Computed values

## CaIn2Si2 (P4mm), -1% (001) biaxial strain
PET-MAD-S 1.6 (machine-learned potential) results
volume: 27.8 Å³/atom

## C15 Cr2Nb (Fd-3m), +3% biaxial strain in (001), no Poisson relaxation
WC results
density of states within about 0.2 eV of the Fermi level: 1.150 states/eV per atom

## wurtzite gallium(III) phosphide (P63mc), applied [0001]–[11-20] shear of +3.6%
PBEsol results
computed smallest direct gap: 1.239 eV
observed: GaP (wurtzite, P63mc): band gap = 2.13 eV (nanostructure, 4 K)

## NiAs-type chromium(II) telluride (P63/mmc), alternating spin-up and spin-down (10-10) planes
PBE results
density: 6.609 g/cm³
mean distance to the nearest neighbour: 2.820 Å

## ordered W0.125Mo0.875N (P-6m2), ε_[0001] = -0.5%, uniaxial
PBEsol results
computed band gap: 0.00 eV

## Fe4In2NbTa (R-3m), +2.4% (0001) biaxial strain
PBE results
remark: doubtful
density of states within about 0.2 eV of the Fermi level: 0.217 states/eV per atom

## Al5Co3 (Pm)
PET-OMat-S (machine-learned potential) results
bulk modulus: 134 GPa

## Al2Cu3 (C2/m), +1% (001) biaxial strain
PBEsol results
longest distance from Cu to its first shell of neighbours: 3.251 Å

## ordered AlP0.5As0.5 (Cm)
PET-OMAD-S (machine-learned potential) results
remark: without LO-TO splitting
top optical phonon: 422 cm-1

## rocksalt chromium mononitride (Fm-3m), -3% [111] uniaxial strain, lateral dimensions fixed
PBE results
remark: not the ground state; doubtful
net moment: 1.16 μB/atom

## titanium orthosilicate (Cmmm), +1% (010) biaxial strain
LDA results
hole mass (harmonic mean over directions): 1.883 m_e

## C5Nb3TiW (R3m)
PET-MAD-S 1.6 (machine-learned potential) results
lowest optical phonon at the zone centre (negative if imaginary): 73.25 cm⁻¹

## Ge3N8Si2Sn (Pm), +1.6% biaxial strain in (001), no Poisson relaxation
PBEsol results
computed smallest direct gap: 1.984 eV

## caesium dichloroiodide (R-3m)
GW (G0W0 from PBE) results
computed band gap: 4.44 eV

## cubic perovskite strontium titanium oxide
PBE results
volume: 12.2 Å³/atom
observed: volume = 11.85 Å³/atom (diffraction)

## Ni3PdSi4 (Pm), ε_[001] = +2.4%, uniaxial
PBEsol results
longest distance from Pd to its first shell of neighbours: 2.775 Å
mean transverse strain: -0.775 %

## rubidium auride (Pm-3m), -4.5% biaxial strain in (001), no Poisson relaxation
revPBE results
energy relative to the unstrained cell: 17.01 meV/atom
mean in-plane stress, positive in tension: -1.821 GPa

## C2ISc3 (P-3m1), using the Y3C2I cell parameters
PW91 results
hole mass (harmonic mean over directions): 0.394 m_e

## half-Heusler yttrium platinum bismuth, +1.6% [001] uniaxial strain, lateral dimensions fixed
PW91 results
energy relative to the unstrained cell: 2.685 meV/atom
uniaxial stress, positive in tension: 2.131 GPa

## Ga3PAs2 (Cmc21)
r2SCAN results
volume: 21.9 Å³/atom

## willemite-II trisilicon tetranitride
PET-OMat-S (machine-learned potential) results
bulk modulus: 251 GPa
observed: Si3N4 (β, P63/m): bulk modulus = 225 GPa (ceramic, sintered with 2 wt% Al2O3 and 6 wt% Y2O3, over 99.5% dense)

## barium monoxide (P4/nmm), using the PbO cell parameters
LDA results
lowest optical phonon at the zone centre (negative if imaginary): 131.9 cm⁻¹

## CdZn2Al2O6 (R3m)
PBE results
volume: 11.5 Å³/atom

## CuGdLaO4 (I4mm), +1.5% (001) biaxial strain
PBE results
remark: doubtful
density of states within about 0.2 eV of the Fermi level: 0.137 states/eV per atom
spin polarisation near the Fermi level: 16.02 %

## AsBrZr, two-dimensional crystal
PBEsol results
remark: doubtful
ionization energy: 5.19 eV

## In4SSeTe2 (P3m1)
PET-OMAD-S+D3(BJ) (machine-learned potential) results
shear modulus (Hill average): 15.03 GPa
Young's modulus (Hill average): 39.24 GPa
elastic constant C11: 62.59 GPa
elastic constant C12: 25.93 GPa
elastic constant C13: 18.62 GPa
elastic constant C33: 52.80 GPa

## ordered GeS0.75Se1.25 (C2)
optB88-vdW results
mean electron mass: 0.63 m_e

## Mn3NiO8Rb (C2/m)
PBE+U results
energy of formation: -1.75 eV/atom

## γ-tellurium(IV) oxide, +2% (100) biaxial strain
PBE results
lattice constant a: 4.465 Å
lattice constant b: 5.214 Å
lattice constant c: 8.997 Å
density: 5.062 g/cm³
mean distance to the nearest neighbour: 1.898 Å
shortest distance from O to its first shell of neighbours: 1.879 Å
observed: TeO2 (P212121): a = 4.351, b = 4.898, c = 8.576 Å (diffraction, on the paper's own axes); unstrained TeO2 (tetragonal, P41212): density = 5.99 g/cm³ (298 K, X-ray density)

## Mo2SeTe3 (P3m1), -3% uniaxial strain along [0001]
optB88-vdW results
computed band gap: 0.40 eV

## CoBN2 (P-6m2), on the lattice of FeBN2
r2SCAN+rVV10 results
computed band gap: 0.00 eV

## rock-salt AgCl (Fm-3m), +0.8% biaxial strain in the (111) plane
GFN1-xTB (tight binding) results
remark: doubtful
hole mass (harmonic mean over directions): 0.924 m_e